TaWCo6 [P-6m2], +2.4% uniaxial strain along [11-20]; optB88-vdW; mean atomic volume: 11.8 A^3/atom
oldhamite (CaS); LDA; mean atomic volume: 21.7 A^3/atom [lab value: volume = 23.03 Å³/atom (diffraction)]
rhombohedral GeGa$_{2}$S$_{4}$ [R-3m]; LDA; mean atomic volume: 18.2 A^3/atom
MgNiSc4O8 [F-43m]; PBEsol; mean atomic volume: 11.8 A^3/atom
cubic LuCd$_{3}$ [Fm-3m], at 3 GPa; r2SCAN; mean atomic volume: 21.2 A^3/atom [lab value: LuCd3 (Cmcm) at ambient pressure: volume = 22.39 Å³/atom (diffraction)]
tetragonal HfZr$_{2}$SnO$_{8}$ [I-4]; MACE-MPA-0 (machine-learned potential); mean atomic volume: 11.7 A^3/atom
orthorhombic BiTaS$_{4}$ [Cmmm]; AM05; mean atomic volume: 24.4 A^3/atom
monoclinic ordered Sn$_{0.125}$Si$_{0.875}$ [Pm]; PBE; mean atomic volume: 22.1 A^3/atom